First-principles data

Task: estimate the r²SCAN result for CuHfO$_6$ScTi in R3 (remark: doubtful).
Answer: orientationally averaged effective hole mass (harmonic average) 3.830 m_e

Q: What does GGA-PBEsol give for Hg$_2$MgS$_2$Se in I-4m2 (remark: doubtful: the gap is so narrow that the bands may be inverted)?
A: The effective mass of electrons is 0.04 m_e.

Task: estimate the r2SCAN+D3(BJ) result for a 2D sheet of germanium diiodide (GeI$_2$).
Answer: mean in-plane stiffness (2D Young's modulus) 27.21 N/m

Q: What does HSE06@PBE give for SiSn in P3m1?
A: The calculated minimum direct energy gap is 0.617 eV.

Q: What does LDA give for PbCdSe$_2$ (lead cadmium selenide) in Cm?
A: The effective mass of electrons is 0.19 m_e.

Q: What does PW91 give for Li2Pd in R3m?
A: The volume is 15.8 Å³ per atom.
Measurements on Li2Pd (P6/mmm) find a volume of 14.09 Å³/atom (diffraction).

Q: What does r²SCAN give for BiPb intermetallic in R-3m (remark: without LO-TO splitting)?
A: The ω$_{max}$(Γ) is 65 cm^-1.

Task: estimate the PBE+U result for NaMn7O12 in Im-3.
Answer: a-axis length 7.435 Å
In the lab, NaMn7O12 (Im-3) shows a = 7.304 Å (experimental cell quoted from J. Solid State Chem. 6).

Q: What does GGA-PBE give for rhombohedral lanthanum gallate in R-3c?
A: The a-axis length is 5.600 Å, the unit-cell parameter c is 13.46 Å, the density ρ is 6.992 g/cm3 and the mean nearest-neighbour (NN) spacing is 2.087 Å.
In the lab, it shows a = 5.543, c = 13.433 Å (diffraction). In the lab, LaGaO3 (perovskite, Pnma) shows a density of 7.208 g/cm³ (from unit-cell volume).

Q: What does GGA-PBEsol give for BaHfO$_6$SrTi in Pmmm?
A: The effective mass of electrons is 0.61 m_e.

Q: What does GGA-PBE give for Rb$_5$Ag$_3$ intermetallic in P3m1?
A: The volume is 59.3 Å³ per atom.

Task: estimate the MACE-MPA-0 (machine-learned potential) result for CdHgSSe in P3m1 (uniaxial [0001] strain of +1.6%).
Answer: energy difference ΔE with respect to the unstrained lattice 1.400 meV/atom and uniaxial stress (+ tensile, − compressive) 0.993 GPa